How well do first-principles methods describe C2H4Ba2F2O6S2 (P21/c)?

### Volume
| source | value | notes |
|---|---|---|
| r2SCAN+rVV10 | 12.83 Å³/atom | calculated |
| expt. | 12.99 Å³/atom | 150 K, diffraction |